First-principles data

## Zr2PtNi (P4/mmm)
DFT (PBEsol) results
formation enthalpy: -0.6 eV per atom

## Heusler ZnCo₂Ge
SevenNet-0 (machine-learned potential) results
cell volume per atom: 12 Å³/atom

## H₂PbCr₂As₂O₁₀ (C2/m, #12)
PET-OMat-S (machine-learned potential) results
cell volume per atom: 12 Å³/atom

## GeO₂ (C222₁, #20)
DFT (PBE) results
ρ_calc: 3.404 g/cm3
mean nearest-neighbor separation: 1.755 angstrom
unit-cell edge length a: 5.106 angstrom
b-axis lattice constant: 9.146 angstrom
cell parameter along the c axis: 8.742 angstrom
mean distance between the germanium site and the 4 closest atoms: 1.762 angstrom
lab value: GeO2 (α, tetragonal, P42/mnm): density = 6.239 g/cm³ (293 K)

## nickel tin antimonide (Ni₃Sn₂Sb₂) (C2/m, #12)
PET-OMat-S (machine-learned potential) results
formation enthalpy: -0.2 eV per atom

## BiSb3Se3Te3 (R3m), +1.6% biaxial strain in the (001) plane
PBE+D3(BJ) results
lattice strain perpendicular to the (001) planes: -1.781 %

## cobalt zirconium phosphide (CoZrP₂) (P4/nmm, #129)
DFT (PBE) results
ρ_calc: 6.111 g/cm3
mean nearest-neighbor separation: 2.440 angstrom
unit-cell edge length a: 3.596 angstrom
cell parameter along the c axis: 8.913 angstrom
mean distance between the cobalt site and the 8 closest atoms: 2.391 angstrom

## intermetallic CoPd (Fd-3m, #227)
PET-OMat-S (machine-learned potential) results
cell volume per atom: 13 Å³/atom

## Ga4TeSe3 (P3m1), +2.25% shear strain between [1-100] and [0001]
HSE06@PBE results
calculated lowest direct bandgap: 1.069 eV

## GaB₃N₂As₂ (P3m1, #156)
PET-OMAD-S (machine-learned potential) results
lowest optical-branch frequency at the BZ center (negative for an imaginary mode): 104.6 1/cm

## PbCd₅S₃Se₃ (Cm, #8), +2.25% shear strain between [100] and [010]
HSE06@PBE results
calculated band gap E_g: 1.5 eV

## MnAgGe (I4/mmm)
DFT (PBEsol) results
net spin moment: 1.0 Bohr magnetons per atom

## InBi (P4/nmm)
DFT (PBE) results
unit-cell edge length a: 4.961 angstrom
cell parameter along the c axis: 5.087 angstrom
ρ_calc: 8.589 g/cm3
mean nearest-neighbor separation: 3.158 angstrom
minimum first-shell coordination distance d_min of Bi: 3.158 angstrom
maximum distance from Bi to its first-shell neighbors: 3.158 angstrom
lab value: a = 5 Å (tetragonal PbO (B10) type, X-ray diffraction)

## intermetallic Co₃Al (Pm-3m, #221)
DFT (PBEsol) results
net spin moment: 0.9 Bohr magnetons per atom

## intermetallic TaCo₂ (Fd-3m, #227)
PET-OMat-S (machine-learned potential) results
shear modulus (VRH average): 115.0 GPa
modulus of elasticity (Hill average): 292.6 GPa
elastic constant C11: 341.6 GPa
elastic constant C12: 149.2 GPa
elastic constant C44: 129.7 GPa
Poisson's ratio (Voigt–Reuss–Hill average): 0.271

## chromium bromide (Cr₂Br₅) (C2/c, #15)
DFT (r2SCAN) results
remark: doubtful: it includes the strain energy of another functional's geometry
formation enthalpy: -1.0 eV per atom

## CdSiAs₂ (I-42d, #122), on the lattice of ZnSiAs2
DFT (PBE) results
harmonic mean of the directional hole effective masses: 0.166 m0

## platinum bismuth phosphide (Pt₂Bi₃P) (P2₁, #4)
DFT (PBEsol) results
unit-cell edge length a: 6.487 angstrom
b-axis lattice constant: 6.466 angstrom
cell parameter along the c axis: 6.512 angstrom
ρ_calc: 12.77 g/cm3
mean nearest-neighbor separation: 2.571 angstrom
angle between the a and c axes of the conventional cell: 93.86 °

## wurtzite GaP (P6₃mc, #186)
GFN1-xTB (tight binding) results
cell volume per atom: 23 Å³/atom
lab value: GaP (F-43m): volume = 20.24 Å³/atom (diffraction)

## Sn₄S₃Se₄Te (P3m1, #156), -3% uniaxial strain along [0001]
r2SCAN+D3(BJ) results
unit-cell edge length a: 3.803 angstrom
cell parameter along the c axis: 24.06 angstrom
ρ_calc: 5.589 g/cm3
mean nearest-neighbor separation: 2.673 angstrom
minimum first-shell coordination distance d_min of S: 2.610 angstrom
maximum distance from S to its first-shell neighbors: 2.615 angstrom

## barium hafnium zirconium oxide (Ba₂HfZrO₆) (P4/mmm, #123)
DFT (PBE) results
remark: doubtful: it includes the strain energy of another functional's geometry
formation enthalpy: -3.3 eV per atom

## intermetallic IrCu₆Al (R-3m, #166)
DFT (PBE) results
mean density of states in a window of roughly ±0.2 eV centred on E_F: 0.511 states/eV per atom

## TiSi₂O₆ (C222, #21), -1.5% biaxial strain in the (100) plane
optB88-vdW results
remark: doubtful: the cell isn't fully relaxed
cell volume per atom: 15 Å³/atom

## lead zirconium titanium oxide (Pb₃ZrTi₂O₉) (Pm, #6), +4.5% shear strain between [100] and [010]
DFT (PBEsol) results
remark: doubtful
electron effective mass: 0.81 m0